DFT results

| Formula | Symmetry | System | lab value | Method | Remark | Calculated bandgap [eV] |
|---|---|---|---|---|---|---|
| cubic potassium hexachlorotellurate | - | - | - | HSE06@PBE | - | 3.21 |
| RbCuAg2Se2 | C2/m | - | - | evGW0@r²SCAN | - | 2.80 |
| Nb3Ru5Ni4 | Pmmm, no. 47 | - | - | HSE06 | - | 0.00 |
| baddeleyite (zirconium dioxide) | - | [100], [010] shear strain component = +6.75% | unstrained ZrO2 (monoclinic, P21/c): band gap 5.83 eV (direct) | HSE06 | - | 5.28 |
| SnSi2 | Imma | - | - | r²SCAN+SOC | - | 0.00 |
| La5PSb4 | I4/mmm, no. 139 | - | - | rSCAN | - | 0.00 |
| Ir5Co | C2/m, no. 12 | magnetic configuration: parallel | - | BLYP | - | 0.00 |
| antimony selenoiodide (SbSeI) | Pnma, no. 62 | - | optical gap 1.63 eV (optical absorption) | r²SCAN+D3(BJ) | - | 1.64 |
| C10H4F2O2Se | Pnma, no. 62 | - | - | LDA | - | 3.17 |
| Li2Ti7Nb6O30 | P3, no. 143 | - | - | HSE06 | - | 3.94 |
| EuNiCu2 | R3m, no. 160 | - | - | PBEsol | - | 0.00 |
| Zr2PtS6 | C2/m, no. 12 | 6 GPa | - | HSE06+D3(BJ) | - | 1.12 |
| ZrCrP | Pnma | - | - | HSE06 | - | 0.00 |
| Nb3MoRu2 | P4/mmm, no. 123 | +2% equibiaxial strain in (001), other strain components zero | - | r2SCAN | - | 0.00 |
| Hf2Nb3Te4 | Cm, no. 8 | - | - | HISS | - | 0.00 |
| bismuth tantalate (BiTaO4) | P2/c, no. 13 | - | BiTaO4 (P-1): band gap 2.77 eV (powder, UV-visible diffuse reflectance) | HSE06 | - | 3.87 |
| BSiPN4 | R3, no. 146 | - | - | r2SCAN | - | 4.81 |
| BaPbHf2O6 | Pmm2, no. 25 | [001], [010] shear strain component = +2.25% | - | r2SCAN | - | 4.10 |
| AuAg4CuSn4 | Pm, no. 6 | - | - | SCAN | - | 0.00 |
| Ge4SeTe3 | Cm | - | - | rSCAN | - | 0.43 |
| HZO (HfZrO4) | P-4m2, no. 115 | +2.4% (001) biaxial strain | - | HSE06@PBE | - | 5.81 |
| ZrMo2O8 | P-3m1 | - | - | HSE06+D3 | - | 4.74 |
| In3Al3S2Te4 | Cm, no. 8 | - | - | rev-vdW-DF2 | - | 1.07 |
| TiFe4In | F-43m, no. 216 | +1.6% (111) biaxial strain | - | PBEsol+DMFT | - | 0.00 |
| CaBi2O6 | P-31m, no. 162 | +1% (10-10) biaxial strain | - | HSE06 | doubtful: two programs disagree under PBEsol | 2.74 |
| YTeF | P63/mmc, no. 194 | - | - | TPSSh | - | 1.07 |
| Cu2HgGeSe2Te2 | Amm2, no. 38 | - | - | HSE06 | - | 0.16 |
| SrPtPb | P213, no. 198 | -1.5% (001) biaxial strain | - | rSCAN | - | 0.00 |
| Nb6Mo5Ni | Immm | - | - | HSE06 | - | 0.00 |
| ZrPt2SSe5 | P3m1 | on the lattice of VPt2SSe5 | - | HSE12 | - | 0.00 |
| SrTlAlSe4 | P4/nbm, no. 125 | - | - | HSE06 | - | 1.26 |
| Ag3TaSSe3 | R3m | +2% biaxial strain in the (11-20) plane | - | DD-RSH-CAM | - | 3.18 |